With r²SCAN+rVV10, we obtain for Sn3O4 (P21/c, monoclinic) (uniaxially strained by +1.5% along [001], zero transverse strain) a mean NN distance of 2.076 Å, a shortest bond length from O to its first coordination sphere of 2.075 Å and a first-shell O bond distance (max.) of 2.122 Å.
Calculations on MgLa2CoO6 (R-3, rhombohedral) with DFT (PBEsol) yield an average volume per atom of 11.2 Å³ per atom.
Calculations on LaAu2O4 (I41/a, tetragonal) with GAM (remark: doubtful: it includes the strain energy of another functional's geometry) yield a formation energy from the elements of -1.02 eV atom⁻¹.
Calculations on Co8BC3 (C2/m, monoclinic) (ferromagnetic) with SCAN+rVV10 (remark: doubtful) yield a net magnetic moment μ of 0.38 μ_B/atom.
Calculations on 3R-TaSe2 (R3m, rhombohedral) (external pressure of 4 GPa) with r²SCAN+D3(BJ) yield an average volume per atom of 20.5 Å³ per atom. As measured, TaSe2 (P63/mmc) at ambient pressure has a volume of 21.58 Å³/atom (diffraction).
Calculations on Y2Pt4ZnPb3 (P-4m2, tetragonal) with DFT (PBEsol) yield a formation energy from the elements of -0.45 eV atom⁻¹.
Calculations on ZnP2 (Pna21) (at 5 GPa) with HLE17 yield a computed E_gap of 2.17 eV. Experiment gives ZnP2 (black modification (type 2)) at ambient pressure a band gap of 1.6 eV (single crystal, 2 K, from C exciton series, E parallel to c).
Calculations on Sc2S2Te (Immm) with HSE06 hybrid DFT yield an average volume per atom of 25.1 Å³ per atom.
With DFT (PBEsol), we obtain for Hf2ZrVN4 (Pmmm, orthorhombic) (lattice fixed to that of Hf2ZrTiN4) a net magnetic moment μ of 0.15 μ_B/atom.
With HSE06 hybrid DFT, we obtain for Pb2ZnGe2O7 (P-421m, tetragonal) (external pressure of 9 GPa) a computed E_gap of 3.30 eV.
With DFT (PBEsol), we obtain for Sr2LaSnO (P4/mmm, tetragonal) an average DOS within approximately ±0.2 eV of the Fermi level of 0.477 states/eV per atom, a Voigt–Reuss–Hill shear modulus of 38.66 GPa, an aggregate Young's modulus Y (VRH) of 94.95 GPa, an elastic stiffness coefficient c11 of 105.8 GPa, an elastic stiffness coefficient c12 of 27.93 GPa and an elastic stiffness coefficient c13 of 34.40 GPa.
With PET-OMat-S (machine-learned potential), we obtain for RbCd4P2As (R-3m, rhombohedral) a formation energy from the elements of -0.20 eV atom⁻¹.